DFT results

tetragonal YNbO4 [I41/a], at 3 GPa by vdW-DF-cx → calculated E_gap 3.80 eV; vs experiment: YNbO4 (C2/c) at ambient pressure: band gap = 4.1 eV (powder, absorption edge and luminescence excitation)
cubic AlCoNbRu [No. 216] by HSE06 hybrid DFT → calculated E_gap 0.00 eV
SiGe7 [P-4m2] by PET-OMat-S (machine-learned potential) → volume 23.4 Å^3/atom
rhombohedral C5Si4Ti [No. 160] by r2SCAN meta-GGA → electron effective mass 0.52 mₑ